{"compound": "MgSnO₂ (magnesium tin oxide)", "space_group": "P2₁/m", "method": "PBE+D3(BJ)", "volume [Å³ per atom]": 16.4}
{"compound": "Al3GaAs4", "space_group": "P-43m", "method": "MACE-MPA-0 (machine-learned potential)", "volume [Å³ per atom]": 23.5}
{"compound": "ZrVSi₄ (zirconium vanadium silicide)", "space_group": "F222", "method": "DFT-PBE", "volume [Å³ per atom]": 14.8}
{"compound": "ordered Sn₀.₅Ge₀.₅O₂", "space_group": "I4̄m2", "method": "vdW-DF-C09", "volume [Å³ per atom]": 12.7}
{"compound": "W₃Ag₂ intermetallic", "space_group": "Fmmm", "method": "DFT-PBEsol", "volume [Å³ per atom]": 16.1}
{"compound": "FeNiB₂ (iron nickel boride)", "space_group": "Amm2", "method": "DFT-PBEsol", "volume [Å³ per atom]": 7.7}
{"compound": "Hf5CN4", "space_group": "I4/m", "method": "DFT-PBE", "volume [Å³ per atom]": 11.9}
{"compound": "Ta2O5", "space_group": "Cmmm", "method": "DFT-PBEsol", "volume [Å³ per atom]": 13.8, "measured": "Ta2O5 (Pmmm): volume = 12.73 Å³/atom (diffraction)"}